AlGaSb$_2$ (space group Pmm2, #25) was studied in PET-OMAD-S+D3(BJ) (machine-learned potential), where its speed of sound (longitudinal, polycrystalline) equals 4.258 km/s, its polycrystalline shear wave velocity equals 2.346 km/s and its Θ$_D$ (elastic) equals 256.8 K. FeV$_3$ (space group Pm$\bar{3}$n, #223) was studied in PET-OMat-S (machine-learned potential), where its speed of sound (longitudinal, polycrystalline) equals 6.974 km/s, its polycrystalline shear wave velocity equals 3.600 km/s and its Θ$_D$ (elastic) equals 516.7 K. GeTa (space group Fm$\bar{3}$m, #225) was studied in PET-OMAD-S (machine-learned potential), where its speed of sound (longitudinal, polycrystalline) equals 4.192 km/s, its polycrystalline shear wave velocity equals 2.025 km/s and its Θ$_D$ (elastic) equals 260.8 K. Within MACE-MPA-0 (machine-learned potential), L12 Pd$_3$V is found to have a speed of sound (longitudinal, polycrystalline) of 5.415 km/s, a polycrystalline shear wave velocity of 3.009 km/s and a Θ$_D$ (elastic) of 404.9 K. Experimentally, Pd3V (I4/mmm) has a longitudinal speed of sound of 5.14 km/s (by ultrasonic measurement, on a polycrystal) and a transverse speed of sound of 2.664 km/s (polycrystal, ultrasonic). Within PET-OMat-S (machine-learned potential), FeH$_6$Pb$_2$ (space group Fm$\bar{3}$m, #225) is found to have a speed of sound (longitudinal, polycrystalline) of 2.836 km/s, a polycrystalline shear wave velocity of 0.990 km/s and a Θ$_D$ (elastic) of 148.9 K. BiP$_3$Sc$_4$ (space group Pm$\bar{3}$m, #221) (at the lattice parameters of Y$_4$P$_3$Bi) was studied in r2SCAN, where its speed of sound (longitudinal, polycrystalline) equals 4.690 km/s, its polycrystalline shear wave velocity equals 3.000 km/s and its Θ$_D$ (elastic) equals 335.0 K. Within MACE-MPA-0 (machine-learned potential), GaPtSr (space group P2$_1$3, #198) is found to have a speed of sound (longitudinal, polycrystalline) of 3.160 km/s, a polycrystalline shear wave velocity of 1.456 km/s and a Θ$_D$ (elastic) of 165.5 K. Mo$_2$Ti (space group Fd$\bar{3}$m, #227) was studied in MACE-MPA-0 (machine-learned potential), where its speed of sound (longitudinal, polycrystalline) equals 6.176 km/s, its polycrystalline shear wave velocity equals 3.012 km/s and its Θ$_D$ (elastic) equals 394.2 K. Within MACE-MPA-0 (machine-learned potential), AlCoHgRh (space group F$\bar{4}$3m, #216) is found to have a speed of sound (longitudinal, polycrystalline) of 4.489 km/s, a polycrystalline shear wave velocity of 1.869 km/s and a Θ$_D$ (elastic) of 255.7 K. CoFeTaTi (space group F$\bar{4}$3m, #216) was studied in MACE-MPA-0 (machine-learned potential), where its speed of sound (longitudinal, polycrystalline) equals 4.943 km/s, its polycrystalline shear wave velocity equals 2.265 km/s and its Θ$_D$ (elastic) equals 316.6 K. Within PET-MAD-S 1.6 (machine-learned potential), V7AlN2 (space group Fm-3m) is found to have a speed of sound (longitudinal, polycrystalline) of 6.794 km/s, a polycrystalline shear wave velocity of 2.674 km/s and a Θ$_D$ (elastic) of 393.8 K. Li3NbO4 (space group I-43m) was studied in SevenNet-0 (machine-learned potential), where its speed of sound (longitudinal, polycrystalline) equals 6.296 km/s, its polycrystalline shear wave velocity equals 3.458 km/s and its Θ$_D$ (elastic) equals 538.1 K. Within PET-MAD-S 1.6 (machine-learned potential), Ca$_2$FN (space group Fd$\bar{3}$m, #227) is found to have a speed of sound (longitudinal, polycrystalline) of 6.830 km/s, a polycrystalline shear wave velocity of 4.122 km/s and a Θ$_D$ (elastic) of 545.4 K. Within HSE06, Fe$_2$Mn$_2$NiPdPt$_2$ (space group C2/m, #12) (remark: doubtful: it relaxed to a cell whose proportions differ from the given one's by over 8%) is found to have a speed of sound (longitudinal, polycrystalline) of 4.294 km/s, a polycrystalline shear wave velocity of 1.969 km/s and a Θ$_D$ (elastic) of 270.8 K. FeNi$_4$Pd$_2$Pt (space group Pmmm, #47) was studied in r2SCAN, where its speed of sound (longitudinal, polycrystalline) equals 5.249 km/s, its polycrystalline shear wave velocity equals 2.702 km/s and its Θ$_D$ (elastic) equals 387.5 K. BiLiMn (space group P4/nmm, #129) was studied in PBEsol (remark: not the ground state), where its speed of sound (longitudinal, polycrystalline) equals 2.617 km/s, its polycrystalline shear wave velocity equals 1.233 km/s and its Θ$_D$ (elastic) equals 145.5 K.